At the BLYP level, MnSiO₃ clinopyroxene shows a local spin moment on Mn of 3.79 Bohr magnetons.
Measurements on MnPS3 (C2/m) find an ordered moment of 4.43 μB (monoclinic layered, antiferromagnetic, for Mn, neutron powder diffraction). At the revPBE+D3 level, MnPS3 [C2/m] (remark: D3 may have made this false) shows a local spin moment on Mn of 4.09 Bohr magnetons.
When MnCr2S4 (Fd-3m) is measured, the ordered moment is 4.7 μB (for Mn, at 4.2 K, by neutron diffraction) and the ordered moment is 3 μB (for Cr, at 4.2 K, by neutron diffraction). At the PBE+U level, spinel MnCr₂S₄ shows a local spin moment on Mn of 4.31 Bohr magnetons and a local spin moment on Cr of 3.01 Bohr magnetons.
As measured, Mn3Si (Fm-3m) has an ordered moment of 0.19 μB (D0_3, for Mn, 4.2 K, B/D sites). According to optB88-vdW, Mn₃Si [Fm-3m] has a local spin moment on Mn of 2.16 Bohr magnetons.